DFT results

crystal  symmetry  system  observed  theory  remark  result
TiSr2N2Br2  #139  at 15 GPa  -  DFT-PBEsol  -  lattice parameter a 3.975 Å; lattice parameter c 14.43 Å; mass per unit volume 5.985 g/cm^3; ⟨d_NN⟩ 2.327 Å; d_min(Sr–first shell) 2.522 Å; largest Sr–ligand distance in the first coordination shell 2.522 Å
wurtzite BAs  -  -  BAs (zinc blende, F-43m): smallest direct gap = 4.12 eV (300 K, spectroscopic ellipsometry)  PBE0  -  computed min. direct gap 3.757 eV
AlB5P6  #187  -  -  PET-OMAD-S+D3(BJ) (machine-learned potential)  -  lowest optical phonon frequency at Γ (imaginary shown as negative) -437.9 cm⁻¹
SbP  -  two-dimensional structure, +1.5% biaxial strain in its plane  -  r2SCAN+D3(BJ)  -  computed min. direct gap 0.732 eV
Sc2Ge2Te5  #164  -  -  DFT (LDA)  -  mean atomic volume 27.1 Å^3/atom
TaCdPb3P4  #215  at 8 GPa  -  DFT-PBE  -  mean atomic volume 25.8 Å^3/atom
Zn6SeS2Te3  P31m  -  -  Stillinger-Weber (force field)  -  lowest optical phonon frequency at Γ (imaginary shown as negative) 80.96 cm⁻¹
Be3HgS3Se  #156  -  -  DFT-PBE  -  mass per unit volume 4.696 g/cm^3; ⟨d_NN⟩ 2.180 Å; lattice parameter a 3.646 Å; lattice parameter c 12.37 Å; mean distance between the beryllium site and the 4 closest atoms 2.196 Å
HfTiS4  P-3m1  -  -  optB88-vdW  -  bulk modulus 42 GPa
2H-WSe2  -  +2% biaxial strain in the (0001) plane  unstrained WSe2 (layered bulk crystal, P63/mmc): band gap = 1.32 eV (scanning tunnelling spectroscopy)  DFT (LDA)  -  computed band gap E_g 0.80 eV
Pb2ZrTiO6  Fm-3m  -  -  mBJ  -  directionally averaged hole effective mass (harmonic mean) 0.565 m₀
Li3Ga2FeS6  -  sheet  -  DFT-PBE  not the ground state  ionization potential (IP) 6.29 eV
ZrMo2O8  -  sheet, +2% biaxial strain in its plane  -  HSE06@PBE  -  computed min. direct gap 5.120 eV
ZnPbTe2  #140  -  -  LDA (VWN)  -  mean density of states in a window of roughly ±0.2 eV centred on E_F 0.506 states/eV per atom
Ga4P2AsSb  #111  -  -  PBE0  -  computed band gap E_g 1.57 eV
TiZr2NbSi4  #6  -  -  DFT (r2SCAN)  -  computed band gap E_g 0.00 eV
HfNbN2  P4/mmm  -  -  TPSS  -  computed band gap E_g 0.00 eV
tetragonal SnO  -  -  volume = 17.46 Å³/atom (diffraction)  DFT (LDA)  -  mean atomic volume 16.7 Å^3/atom
MgSiN2  Ima2  on the lattice of MgGeN2  unstrained MgSiN2 (wurtzite-type superstructure, orthorhombic, Pna21): band gap = 5.6 eV (powder, X-ray absorption and emission spectroscopy)  optB88-vdW  -  computed band gap E_g 0.17 eV
CdCaS2O8  #38  -  -  DFT-PBEsol  -  lattice parameter a 6.929 Å; b lattice parameter 6.901 Å; lattice parameter c 6.214 Å; mass per unit volume 3.851 g/cm^3; ⟨d_NN⟩ 1.621 Å; d_min(O–first shell) 1.481 Å
CaF2-type NiSi2  -  -  volume = 13.17 Å³/atom (diffraction)  PET-MAD-S 1.6 (machine-learned potential)  -  mean atomic volume 12.9 Å^3/atom
Sn2SrPbO6  #123  -  -  DFT-PBEsol  -  elastic stiffness c33 299.8 GPa; elastic stiffness c44 81.06 GPa; Poisson's ratio ν_H in the Hill approximation 0.263; aggregate compressional wave velocity V_P 6.010 km s⁻¹; transverse elastic wave velocity in the polycrystal 3.408 km s⁻¹; Debye temperature Θ_D from the average sound velocity 474.0 K
NbTiSrBaO6  #216  -  -  WC  -  mean density of states in a window of roughly ±0.2 eV centred on E_F 0.206 states/eV per atom
Pb5CdTe6  C2/m  +1.5% uniaxial strain along [010]  -  HSEsol  -  computed min. direct gap 1.313 eV
Al3PAs2  P3m1  -  -  GFN1-xTB (tight binding)  -  mean atomic volume 21.5 Å^3/atom
VTaS5  #25  at 9 GPa  -  DFT-PBE  doubtful  mean atomic volume 19.7 Å^3/atom
NbTaK2O6  #225  -  -  DFT (LDA)  -  computed min. direct gap 1.791 eV
TiZr2N3  #12  C2/m order with 44% unlike pairs  -  PET-OMat-S (machine-learned potential)  -  formation energy -1.76 eV per atom
CaSO4  F-43m  -  -  PBEsol0  -  computed band gap E_g 7.51 eV
ScSbSe2Te  R3m  -  -  hybrid DFT (HSE06)  -  computed min. direct gap 1.031 eV
ordered Hf0.75Ti0.25O2  #10  -  -  DFT (r2SCAN)  -  mass per unit volume 8.268 g/cm^3; ⟨d_NN⟩ 2.029 Å; lattice parameter a 4.755 Å; b lattice parameter 3.157 Å; lattice parameter c 9.517 Å; β (conventional cell) 90.33 deg
TiTa2ZrSi4  #47  at 1.5 GPa  -  DFT-PBEsol  -  lattice parameter a 3.613 Å; b lattice parameter 4.550 Å; lattice parameter c 7.520 Å; mass per unit volume 8.239 g/cm^3; ⟨d_NN⟩ 2.585 Å; d_min(Ta–first shell) 2.587 Å